Simulation summary

Ti2Bi (space group I4/mmm), P = 2 GPa
functional: r2SCAN
length of lattice vector a: 4.090 angstrom
c lattice constant: 14.33 angstrom
density: 8.441 g/cm³
nearest-neighbor distance averaged over all atoms: 2.880 angstrom
min. Ti–1NN distance: 2.874 angstrom
largest Ti–ligand distance in the first coordination shell: 2.991 angstrom

TiNbMoAl2 (space group P-1), +2% uniaxial strain along [001]
functional: r2SCAN
length of lattice vector a: 5.254 angstrom
unit-cell parameter b: 5.257 angstrom
c lattice constant: 7.044 angstrom
density: 5.951 g/cm³
nearest-neighbor distance averaged over all atoms: 2.664 angstrom
min. Al–1NN distance: 2.635 angstrom

Ag2ZnGa2S5 (space group Cm), -1% biaxial strain parallel to (001)
functional: r2SCAN
length of lattice vector a: 19.88 angstrom
unit-cell parameter b: 3.736 angstrom
c lattice constant: 5.871 angstrom
density: 4.619 g/cm³
nearest-neighbor distance averaged over all atoms: 2.317 angstrom
min. Ag–1NN distance: 2.503 angstrom

Au4InSb3 (space group Cmmm)
functional: r2SCAN
length of lattice vector a: 8.078 angstrom
unit-cell parameter b: 11.35 angstrom
c lattice constant: 4.018 angstrom
density: 11.43 g/cm³
nearest-neighbor distance averaged over all atoms: 2.836 angstrom
min. Au–1NN distance: 2.828 angstrom

fcc Ar (space group Fm-3m)
functional: HSE06+D3
remark: doubtful: two programs disagree under rVV10
length of lattice vector a: 5.543 angstrom
nearest-neighbor distance averaged over all atoms: 3.919 angstrom
shortest interatomic distance involving Ar: 3.919 angstrom
observed: a = 5.47 Å (fcc, higher-temperature entry of two)

V5Se4 (space group I4/m), P = 12 GPa
functional: r2SCAN
length of lattice vector a: 9.037 angstrom
c lattice constant: 3.229 angstrom
density: 7.185 g/cm³
nearest-neighbor distance averaged over all atoms: 2.416 angstrom
min. Se–1NN distance: 2.392 angstrom
largest Se–ligand distance in the first coordination shell: 2.605 angstrom

hafnon (hafnium silicate)
functional: HSE06
length of lattice vector a: 6.560 angstrom
c lattice constant: 5.947 angstrom
density: 7.024 g/cm³
nearest-neighbor distance averaged over all atoms: 1.703 angstrom
min. Hf–1NN distance: 2.109 angstrom
largest Hf–ligand distance in the first coordination shell: 2.249 angstrom
observed: a = 6.58, c = 5.98 Å (hafnon, zircon type, X-ray diffraction), density = 7 g/cm³ (hafnon, zircon type)

thortveitite-type magnesium pyroarsenate, +1% axial strain in the [010] direction
functional: r2SCAN
length of lattice vector a: 6.513 angstrom
unit-cell parameter b: 8.622 angstrom
c lattice constant: 4.766 angstrom
density: 3.957 g/cm³
nearest-neighbor distance averaged over all atoms: 1.754 angstrom
min. O–1NN distance: 1.682 angstrom
observed: Mg2As2O7 (C2/m): a = 6.567, b = 8.524, c = 4.739 Å (X-ray diffraction, on the paper's own axes); unstrained Mg2As2O7 (thortveitite type, C2/m): density = 4.004 g/cm³ (X-ray density)

KH2PO3S (space group Cm), +2% biaxial strain in the (001) plane
functional: PBEsol
length of lattice vector a: 6.620 angstrom
unit-cell parameter b: 6.380 angstrom
c lattice constant: 5.866 angstrom
density: 2.167 g/cm³
nearest-neighbor distance averaged over all atoms: 1.507 angstrom
min. H–1NN distance: 1.051 angstrom
observed: KH2PO3S (Cm): a = 6.549, b = 6.317, c = 5.894 Å (293 K, X-ray diffraction, on the paper's own axes)

Sn2TiO4 (space group P42/mbc), -3% uniaxial strain along [110]
functional: r2SCAN
length of lattice vector a: 8.445 angstrom
c lattice constant: 5.965 angstrom
density: 5.458 g/cm³
nearest-neighbor distance averaged over all atoms: 2.009 angstrom
min. Ti–1NN distance: 1.948 angstrom
largest Ti–ligand distance in the first coordination shell: 1.994 angstrom
observed: unstrained Sn2TiO4 (P42/mbc): a = 8.492, c = 5.923 Å (X-ray diffraction)

Pb5CdSe3Te3 (space group P3m1)
functional: HSE06
length of lattice vector a: 4.426 angstrom
c lattice constant: 21.67 angstrom
density: 7.985 g/cm³
nearest-neighbor distance averaged over all atoms: 3.097 angstrom

ordered LiAuSe0.5S0.5 (space group C2/m), -0.5% biaxial strain parallel to (010)
functional: HSE06
remark: doubtful: two programs disagree under PBEsol
length of lattice vector a: 10.56 angstrom
unit-cell parameter b: 4.649 angstrom
c lattice constant: 11.64 angstrom
largest Li–ligand distance in the first coordination shell: 3.029 angstrom